Simulation summary

compound	functional	Mn spin magnetic moment ms [μB]	Mo spin magnetic moment ms [μB]	measured
iseite (Mn2Mo3O8)	DFT-HSE06	4.20	0.00	ordered moment = 4.2 μB (for Mn, with the two Mn sites' moments constrained to be equal, at 2 K, by neutron diffraction, on a powder)